First-principles data

DFT (r2SCAN) run on Au₂AgNiIn₂ (space group C2) finished: cell volume per atom = 18.3 Å³/atom
DFT-PBEsol run on CaFe2O4-type strontium indate, (010) biaxial strain, ε = -3% finished: cell volume per atom = 12.7 Å³/atom [experimental value: unstrained SrIn2O4 (Pnma): volume 13.10 Å³/atom (diffraction)]
DFT (LDA) run on CrGe₄ (space group Im3̄m) finished: cell volume per atom = 17.2 Å³/atom
SevenNet-l3i5 (machine-learned potential) run on CoAl₂Si (space group P6₃/mmc) finished: cell volume per atom = 13.3 Å³/atom
DFT (r2SCAN) run on NbRu3 (space group I4/mmm) finished: cell volume per atom = 14.6 Å³/atom
DFT-PBEsol run on HfBi₂ (space group P4/nmm) finished: cell volume per atom = 26.3 Å³/atom
r2SCAN+D3(BJ) run on BeHg4S3Te2 (space group R3m) finished: cell volume per atom = 26.8 Å³/atom
MACE-MPA-0 (machine-learned potential) run on Ag₂Cu₄AsPS₈ (space group Pm) finished: cell volume per atom = 19.5 Å³/atom
DFT (r2SCAN) run on BSiAsN₄ (space group R3) finished: cell volume per atom = 12.9 Å³/atom
PET-OMAD-S (machine-learned potential) run on In2O3 (space group C2/m), +3% uniaxial strain along [100] finished: cell volume per atom = 12.4 Å³/atom [experimental value: unstrained In2O3 (R-3c): volume 12.61 Å³/atom (diffraction)]
LAK run on CsKHgO2 (space group I4mm) finished: cell volume per atom = 25.9 Å³/atom
DFT (r2SCAN) run on barium platinate (BaPtO₃) (space group Cmcm) finished: cell volume per atom = 13.7 Å³/atom
SCAN+rVV10 run on Sc₂ZrGaO (space group P4/mmm) finished: cell volume per atom = 16.5 Å³/atom
DFT (LDA) run on In₃V₂NiSe₆ (space group P6̄2m) (remark: doubtful) finished: cell volume per atom = 20.4 Å³/atom
DFT (r2SCAN) run on Sc2InAlN4 (space group R-3m), +2% uniaxial strain along [0001] finished: cell volume per atom = 11.1 Å³/atom
MS-PBEl run on CaIn2TiO6 (space group R3) finished: cell volume per atom = 12.9 Å³/atom
DFT (LDA) run on TiMnRhPb (space group F4̄3m) finished: cell volume per atom = 14.9 Å³/atom
PET-OMAD-S (machine-learned potential) run on ordered AgAlSe₁.₅Te₀.₅ (space group C2), (001) biaxial strain, ε = -1% finished: cell volume per atom = 25.2 Å³/atom
LAK run on CrSn₂ (space group I4/mmm) finished: cell volume per atom = 19.3 Å³/atom [experimental value: CrSn2 (Fddd): volume 19.68 Å³/atom (diffraction)]
r2SCAN+D4 run on Ag₂CuSbSe₄ (space group I4̄2m) finished: cell volume per atom = 25.4 Å³/atom
HISS run on B₂Al₂NAs₂P (space group P1) finished: cell volume per atom = 14.0 Å³/atom
TPSSh run on InGa₅P₃Sb₃ (space group P3m1) finished: cell volume per atom = 25.5 Å³/atom
rVV10 run on Zr₂PbGeS₆Se₂ (space group Cm), (100) biaxial strain, ε = +1% finished: cell volume per atom = 24.5 Å³/atom
HISS run on ordered SnSe₀.₇₅Te₀.₂₅ (space group R3̄m) finished: cell volume per atom = 28.2 Å³/atom
PET-OMat-S (machine-learned potential) run on ScIrGa2 (space group Cmcm) finished: cell volume per atom = 17.1 Å³/atom
DFT-PBEsol run on BaNiSn₃ (space group I4mm), (001) biaxial strain, ε = +2% finished: cell volume per atom = 25.4 Å³/atom
vdW-DF3-opt1 run on SnGe₄Si₇ (space group P3m1) finished: cell volume per atom = 22.1 Å³/atom
r2SCAN+rVV10 run on BaPbWO₆ (space group P312) finished: cell volume per atom = 16.2 Å³/atom
MACE-MPA-0 (machine-learned potential) run on FeNi₄ (space group Immm) finished: cell volume per atom = 11.1 Å³/atom
DFT-PBEsol run on In₃Al₃PSb₅ (space group P3m1) finished: cell volume per atom = 30.3 Å³/atom
DFT (r2SCAN) run on Ba₃SiO (space group Imma), under 3 GPa finished: cell volume per atom = 29.0 Å³/atom
DFT-PBEsol run on 2H-barium nickelate (space group P6₃/mmc), -3% axial strain in the [0001] direction finished: cell volume per atom = 12.7 Å³/atom [experimental value: unstrained BaNiO3 (P63/mmc): volume 13.20 Å³/atom (diffraction)]